Computed values

| Formula | Symmetry | Case | measured | Functional | Longitudinal sound velocity vl (polycrystalline) [km/s] | Transverse elastic wave velocity in the polycrystal [km/s] | Debye temperature derived from elastic moduli [K] |
|---|---|---|---|---|---|---|---|
| RuCo2Al | Fm-3m, cubic | - | - | PBEsol | 6.239 | 3.172 | 462.0 |
| CuIn5O8 | F-43m | - | - | MACE-MPA-0 (machine-learned potential) | 5.054 | 2.556 | 355.2 |
| ordered Al0.75In0.25 | Pm-3m, cubic | - | - | MACE-MPA-0 (machine-learned potential) | 4.129 | 1.859 | 234.5 |
| NaCl-type tin(II) sulfide | - | - | SnS (Pnma): longitudinal speed of sound 3715 m/s (ultrasonic pulse echo), transverse speed of sound 1701 m/s (ultrasonic pulse echo); SnS (phase not stated): Debye temperature 270 K (80 K) | MACE-MPA-0 (machine-learned potential) | 4.155 | 2.055 | 234.5 |
| rock-salt cesium fluoride | - | - | Debye temperature 245 K | MACE-MPA-0+D3(BJ) (machine-learned potential) | 2.891 | 1.535 | 169.5 |
| rock-salt SnSe | Fm-3m | - | SnSe (Pnma): transverse speed of sound 1250 m/s (ultrasonic pulse echo); SnSe (phase not stated): Debye temperature 210 K (80 K); SnSe (α, Pnma): longitudinal speed of sound 2717 m/s, or 2.717 km/s | PW91 | 3.908 | 2.241 | 242.7 |
| strontium hafnate (SrHfO3) | Pm-3m, cubic | cell parameters taken from SrTiO3 | unstrained SrHfO3 (orthorhombic perovskite, Pnma): longitudinal speed of sound 6118 m/s (ceramic, 298 K, 91% dense, ultrasonic pulse-echo), transverse speed of sound 3531 m/s (ceramic, 298 K, 91% dense, ultrasonic pulse-echo), Debye temperature 490 K (ceramic, from elastic constants, 91% dense, ultrasonic pulse-echo) | PET-MAD-S 1.6 (machine-learned potential) | 7.842 | 4.200 | 611.4 |
| cubic Laves phase LaAl2 | Fd-3m | - | Debye temperature 374 K (cubic Laves) | PET-OMat-S (machine-learned potential) | 5.158 | 3.167 | 368.2 |
| niobium(IV) carbide (NbC) | Fm-3m, cubic | cell parameters taken from HfC | unstrained NbC (Fm-3m): Debye temperature 761 K (calorimetric, per gram-atom of alloy, low-temperature heat capacity) | SevenNet-0 (machine-learned potential) | 7.025 | 3.989 | 567.8 |
| PbSe | Fm-3m | on the lattice of PbS | unstrained PbSe (Fm-3m): longitudinal speed of sound 3200 m/s (300 K, ultrasonic pulse-echo), Debye temperature 138 K (200 K, calorimetric); unstrained PbSe (NaCl type, Fm-3m): transverse speed of sound 1760 m/s | MS2 | 3.750 | 1.976 | 221.9 |
| face-centered cubic platinum | - | - | longitudinal speed of sound 4080 m/s (fcc, 293 K), transverse speed of sound 1730 m/s, or 1.73 km/s (293 K), Debye temperature 237 K (compiled low-temperature limit) | SevenNet-l3i5 (machine-learned potential) | 3.963 | 1.660 | 223.1 |
| Ba2TiNbO6 | Fm-3m, cubic | - | - | SevenNet-l3i5 (machine-learned potential) | 6.500 | 3.614 | 500.3 |